First-principles data

| formula | symmetry | system | theory | remark | result | experimental value |
|---|---|---|---|---|---|---|
| trigonal Y3Cl7 | P3m1, No. 156 | - | HSE | - | calculated Eg 1.41 eV | - |
| SrCa2Mg6N6 | P-3m1 | - | r2SCAN with independent particles and HSE06's gap, at 589 nm | - | double refraction at 589 nm (if that is longer than the direct-gap wavelength) 0.097; n at 589 nm (for ħω < direct Eg) 2.33 | - |
| monoclinic Be2Bi2O5 | C2/c, No. 15 | - | r²SCAN | - | E_form -1.94 eV per atom | - |
| hexagonal ZrS | P6_3/mmc, No. 194 | - | r²SCAN | - | E_form -1.75 eV per atom | - |
| tetragonal PdCs2Cl4F | I4/mmm, No. 139 | - | r²SCAN | - | ρ 3.48 g cm⁻³; ΔE vs. competing phases 32 meV/atom; cohesive energy of the solid 3.13 eV per atom | - |
| orthorhombic WO2Cl2 | Fmm2, No. 42 | - | the Bethe-Salpeter equation (on r2SCAN's bands) | - | S1 exciton binding energy (BSE) 0.956 eV; first bright exciton energy above S1 268 meV; total oscillator strength f_tot of the first bright exciton 0.17 per nm³; ΔEST 340.9 meV | - |
| rhombohedral AuBa3 | R-3m, No. 166 | - | GGA-PBE | - | magnetic moment per atom 0.00 μB/atom | - |
| cubic Sn2ClF3 | P2_13, No. 198 | - | r2SCAN with independent particles and HSE06's gap, at 589 nm | - | double refraction at 589 nm (if that is longer than the direct-gap wavelength) 0.000; n at 589 nm (for ħω < direct Eg) 2.01 | - |
| monoclinic BiAgP2S6 | P2_1, No. 4 | - | r²SCAN | - | cell volume per atom 22.5 Å3/atom | BiAgP2S6 (P-1): volume = 21.67 Å³/atom (293 K, diffraction) |
| 3R-TaS2 | R3m, No. 160 | - | r2SCAN+rVV10 | the magnetic order is undecided | max. atomic moment 0.31 Bohr magnetons; abs(P(EF)) 55 % | - |
| beta-Mg2P2O7 | - | - | r²SCAN | - | ρ 3.15 g cm⁻³; cohesive energy of the solid 5.50 eV per atom | Mg2P2O7 (monoclinic, P21/c): density = 3.06 g/cm³ |
| trigonal GaTeI | P3m1, No. 156 | - | r2SCAN+D4 | - | E_form -0.48 eV per atom | - |
| rhombohedral ScLuSe3 | R-3, No. 148 | gap: own, wavelength: 589, thickness: 500 | r2SCAN with independent particles and optB88-vdW's gap, where absorption reaches 1 per μm | by direct transitions alone, 0.20 eV above the indirect gap | E(α = 1 μm⁻¹) 1.66 eV | - |
| Cs2Sn2O3 | R-3m | temperature: 300, carriers: holes, doping: 19 | r2SCAN's bands with HSE06's correction to the gap (with spin-orbit coupling) | - | calculated band gap in the presence of spin-orbit coupling 1.61 eV | - |
| NaLaOsH6 | P3m1 | - | r2SCAN+rVV10 | - | magnetic moment per atom 0.00 μB/atom | - |
| cubic MgPb2TeO6 | - | - | HSE | - | calculated Eg 4.22 eV | - |
| rhombohedral CoCuLi2O4 | R-3m, No. 166 | - | r2SCAN+U | - | ρ 5.05 g cm⁻³; ΔE vs. competing phases 15 meV/atom | - |
| monoclinic In2MgSi2O8 | P2_1/c, No. 14 | - | r²SCAN | - | splitting between the top two valence bands at the VBM 0.06 eV; smallest splitting between the lowest and next conduction bands near the conduction band minimum 1.60 eV; smallest energy separation to the next band among states near the valence band maximum 0.00 eV; energy of the lowest opposite-spin conduction state above the conduction band minimum 0.00 eV; energy separation between the VBM and the opposite-spin valence band edge 0.00 eV | - |
| tetragonal TlAg2Zr2 | I4/mmm, No. 139 | - | r²SCAN | - | magnetic moment per atom 0.00 μB/atom | - |
| tetragonal Co2SrP2 | I4/mmm, No. 139 | - | GGA-PBEsol | - | cell volume per atom 15.9 Å3/atom | volume = 16.71 Å³/atom (diffraction) |
| tetragonal Ti4Nd4O9Se5 | P4/mmm, No. 123 | - | r²SCAN | 4f moments left out | magnetic moment per atom 0.00 μB/atom | - |
| Cu3Au-type Cu3Pt | - | compare: elements | GGA-PBE | - | equilibrium volume V0 (GGA-PBE) 12.95 Å3/atom; PBE formation energy -0.136 eV per atom | formation enthalpy = -43.19 kJ/mol (powder, direct synthesis calorimetry) |
| hexagonal CoGe | P-62m, No. 189 | - | r²SCAN | - | E_form -0.07 eV per atom | - |
| rhombohedral Zr2Sc2N2S3 | R-3m, No. 166 | - | r²SCAN | - | E_form -2.03 eV per atom | - |
| trigonal Sc2AgKO4 | P-3m1, No. 164 | - | the Bethe-Salpeter equation (on r2SCAN's bands) | - | S1 exciton binding energy (BSE) 0.553 eV; first bright exciton energy above S1 0.000 meV; total oscillator strength f_tot of the first bright exciton 6.60 per nm³; ΔEST 83.2 meV | - |
| cubic ReRbO3 | Pm-3m, No. 221 | - | r²SCAN | - | resistivity ρ at 300 K 7.4 uOhm cm | - |
| orthorhombic La2Li2AsI5 | Cmmm, No. 65 | - | G0W0 with spin-orbit coupling | - | calculated Eg 0.64 eV | - |
| PbFCl-type SrIF | - | - | r²SCAN | - | E_form -3.15 eV per atom | - |
| trigonal CuCl | P3_121, No. 152 | temperature: 600, doping: 21 | r2SCAN's bands with HSE06's correction to the gap (with spin-orbit coupling) | - | calculated band gap (+) or band overlap (−) with spin–orbit coupling 3.58 eV | - |
| Tl2HfSe3 | P21/m | - | r2SCAN+rVV10 | - | magnetic moment per atom 0.00 μB/atom | - |
| hexagonal TlI | P6_3/mmc, No. 194 | - | r2SCAN+rVV10 | - | E_form -0.59 eV per atom | TlI (Cmcm): formation enthalpy = -30 kcal/mol |
| orthorhombic Ba3Br5F | Amm2, No. 38 | - | r2SCAN+rVV10 | - | cell volume per atom 30.2 Å3/atom | - |